Calculated properties

GGA-PBEsol run on ordered ZnS0.4Te0.6 (11-20) [No. 160], 6.1 Å slab finished: electron affinity = 3.75 eV
PBE+D3(BJ) run on SnGeSb4Te8 [Cm], sheet, 1 layer (remark: doubtful) finished: electron affinity = 4.69 eV
r²SCAN+D3(BJ) run on monoclinic arsenic triselenide [No. 14], two-dimensional crystal, 3 ML finished: electron affinity = 3.80 eV
GGA-PBE run on SnCdO2, sheet (remark: doubtful) finished: electron affinity = 3.51 eV
r²SCAN run on Ga2SbBi (11-20) [No. 160], 9.0 Å slab finished: electron affinity = 3.94 eV
GGA-PBE run on GaInAsBi (11-20) [No. 160], 6.7 Å slab finished: electron affinity = 4.23 eV
PBE+D3 run on KAgSb2S4 [C2], (100) surface, 13.6 Å film finished: electron affinity = 3.36 eV
r²SCAN run on barium strontium bismuth chloride (BaSrBiCl) [No. 123], (110) surface, 6.6 Å slab finished: electron affinity = 2.36 eV
GGA-PBEsol run on ordered Sc0.5Al0.5N (010) [No. 12], 7.6 Å slab finished: electron affinity = 3.20 eV
SCAN run on TiSn3S7Se, neutral Sn vacancy (next to 5 S and 1 Se) in a sheet, 36-atom cell (remark: doubtful) finished: electron affinity = 5.62 eV
WC run on orthorhombic tridymite (silica) [No. 20], (110) surface, 4.4 Å slab finished: electron affinity = 2.88 eV; vs experimental value: SiO2 (amorphous): electron affinity 0.9 eV (298 K)
GGA-PBE run on magnesium indium aluminum oxide (MgInAlO4) [No. 160], (11-20) surface, 8.2 Å slab finished: electron affinity = 3.90 eV
SCAN run on ordered Mg0.5Zn0.5S0.5Se0.5 (11-20) [No. 156], 10.1 Å slab finished: electron affinity = 3.37 eV
HSE06@PBE run on arsenic telluride (As2Te3) [No. 12], two-dimensional crystal, 2 ML finished: electron affinity = 4.03 eV
GGA-PBE run on hexagonal zinc telluride (11-20) [No. 186], 10.7 Å slab finished: electron affinity = 3.24 eV; vs experimental value: ZnTe (F-43m): electron affinity 3.53 eV
GGA-PBE run on Cd2SeTe [P3m1], (11-20) surface, 9.1 Å film finished: electron affinity = 4.11 eV
r²SCAN run on HfSn3Se8 [P2/m], sheet, 1 layer finished: electron affinity = 5.79 eV
PBEsol+D3(BJ) run on indium aluminum antimonide (In2AlSb3) [No. 119], (100) surface, 4.6 Å slab finished: electron affinity = 3.64 eV
HSE06 run on ZrO2 [P42/nmc], (100) surface, 12.7 Å film finished: electron affinity = 1.68 eV; vs experimental value: ZrO2 (phase not stated): electron affinity 2.5 eV
HSE06@PBE run on ordered Ga0.75Al0.25N (010) [No. 8], 6.3 Å slab finished: electron affinity = 3.46 eV
HSE06@PBE run on chalcopyrite MgSnAs2 [I-42d], (110) surface, 4.3 Å film finished: electron affinity = 3.90 eV
GGA-PBEsol run on Zr2Sn2SeS7, sheet finished: electron affinity = 6.22 eV
optB86b-vdW run on alpha-SnO [P4/nmm], sheet, 1 layer finished: electron affinity = 2.53 eV; vs experimental value: SnO (P4/nmm): electron affinity 3.8 eV (printed film about 4 nm thick, UPS)
PBE0 run on orthorhombic barium hydride (010), 8.2 Å slab finished: electron affinity = 0.52 eV